[HSE06 hybrid DFT] Ta2Nb2CN [Pm]: calculated energy gap = 0.00 eV
[optPBE-vdW] Ge3C [P-4m2, tetragonal]: calculated energy gap = 0.00 eV
[HSE06 hybrid DFT] ordered Mg0.5Cd0.5S [I41/amd, tetragonal]: calculated energy gap = 1.84 eV
[HSE06 hybrid DFT] ordered W0.5Mo0.5O3 [R3m, rhombohedral]: calculated energy gap = 3.45 eV
[RS-DDH] Rb2MnCl4Br2 [I4/mmm, tetragonal], on the lattice of K2MnCl4Br2: calculated energy gap = 2.08 eV
[HSE12] NaLiBe2P2 [P-3m1, trigonal], on the lattice of NaLiBe2As2: calculated energy gap = 2.65 eV
[TASK] MgZn2Sc2O6 [R3m, rhombohedral], on the lattice of MgZn2In2O6: calculated energy gap = 3.70 eV
[HSE06 hybrid DFT] CaCd2ZnSe4 [R3m, rhombohedral], at 2 GPa: calculated energy gap = 1.83 eV
[HSE06 hybrid DFT] Ti3Pd5 [P4/mmm, tetragonal], +1.5% biaxial strain in the (001) plane: calculated energy gap = 0.00 eV
[GW (G₀W₀@r2SCAN)] ordered AlP0.25As0.75 [Pmm2, orthorhombic]: calculated energy gap = 2.13 eV
[AM05] Ba2Cu3Se5 [Cmmm, orthorhombic]: calculated energy gap = 0.00 eV
[HSE06+D3(BJ)] ordered Bi2Te0.75S2.25 [Pm, monoclinic]: calculated energy gap = 1.12 eV
[HSE03] CsLiHfBr4Cl2 [C2, monoclinic]: calculated energy gap = 4.48 eV
[mBJ] delafossite CuGaO2 [R-3m], -0.8% uniaxial strain along [0001]: calculated energy gap = 1.42 eV; vs experiment: unstrained CuGaO2 (R-3m): band gap 2.55 eV (powder, optical absorption)
[HSEsol] CaRhNiGa2 [I-4m2]: calculated energy gap = 0.00 eV
[HSE06 hybrid DFT] Mg3BeSe4 [P-43m, cubic]: calculated energy gap = 3.71 eV